DFT (PBEsol) gives H₂O₃Te [P1] a direction-averaged hole mass mh (harmonic mean) of 2.470 m_e. DFT (PBE) gives pre-perovskite PbTiO3 [I4/m] (-2.25% biaxial strain in the (110) plane, other dimensions held) (remark: doubtful) a direction-averaged hole mass mh (harmonic mean) of 1.333 m_e. vdW-DF-cx gives GeO₇SiY₂ [Cm] (-1.5% uniaxial strain parallel to [001]) (remark: doubtful) a direction-averaged hole mass mh (harmonic mean) of 2.748 m_e. WC gives calcite calcium carbonate [R3̄c] (under +1.5% shear between [11̄00] and [0001]) (remark: doubtful) a direction-averaged hole mass mh (harmonic mean) of 2.323 m_e. PBE+U predicts that MgHfO₃ (magnesium hafnate) [P4mm] (remark: doubtful) has a direction-averaged hole mass mh (harmonic mean) of 1.724 m_e. DFT (r2SCAN) predicts that ordered In₀.₅Al₁.₅O₃ [Pm] has a direction-averaged hole mass mh (harmonic mean) of 2.858 m_e. DFT (LDA) gives ordered Sn₁.₅Ge₁.₅N₄ [Pm] (+2.25% biaxial strain parallel to (001)) (remark: doubtful) a direction-averaged hole mass mh (harmonic mean) of 5.441 m_e. DFT (r2SCAN) gives ordered Mg₀.₂₅Hg₀.₂₅Zn₀.₅Te [P4̄m2] (-2.25% uniaxial strain parallel to [100]) a direction-averaged hole mass mh (harmonic mean) of 0.243 m_e, an energy relative to the unstrained structure of 2.666 meV/atom and a tension-positive uniaxial stress of -1.214 GPa. DFT (PBEsol) predicts that ordered Sc₀.₅Al₀.₂₅Ga₀.₂₅N [P1̄] (P1̄ configuration, 80% heteroatomic pairs) has a direction-averaged hole mass mh (harmonic mean) of 0.398 m_e. PBE+D3(BJ) gives ideal β-cristobalite silica (+3.6% uniaxial deformation along [001], cell otherwise fixed) (remark: doubtful) a direction-averaged hole mass mh (harmonic mean) of 1.438 m_e. mBJ gives Rb2AgInCl6 double perovskite [Fm-3m] (-1.5% biaxial strain in the (001) plane) (remark: doubtful) a direction-averaged hole mass mh (harmonic mean) of 0.904 m_e. mBJ gives monoclinic sodium carbonate (+1.5% biaxial strain parallel to (001)) (remark: doubtful) a direction-averaged hole mass mh (harmonic mean) of 4.726 m_e. In the lab, unstrained NiPS3 (monoclinic layered honeycomb, C2/m) shows an ordered moment of 1.05 μB (for Ni, quoted from earlier experiment). PBE+D3(BJ) predicts that NiPS₃ (nickel phosphorus trisulfide) [C2/m] (under +2.25% shear between [100] and [010]) has a direction-averaged hole mass mh (harmonic mean) of 0.764 m_e, a maximum spin magnetic moment on a single atom of 1.078 μ_B, an energy relative to the unstrained structure of 1.546 meV/atom and a τ_shear of 1.240 GPa. SCAN predicts that H₂Li₂O₅Se [P2₁] (remark: doubtful) has a direction-averaged hole mass mh (harmonic mean) of 6.353 m_e. r²SCAN+rVV10 gives Sn3GeSe4 [Pm] (-1% biaxial strain in the (001) plane) a direction-averaged hole mass mh (harmonic mean) of 0.256 m_e, an energy relative to the unstrained structure of 1.537 meV/atom and an average in-plane normal stress (+ tensile, − compressive) of -0.871 GPa. optB88-vdW predicts that Li₂Se₄SnZn [I4̄] (+1% biaxial strain parallel to (001)) has a direction-averaged hole mass mh (harmonic mean) of 0.420 m_e, an energy relative to the unstrained structure of 0.516 meV/atom and an average in-plane normal stress (+ tensile, − compressive) of 0.327 GPa.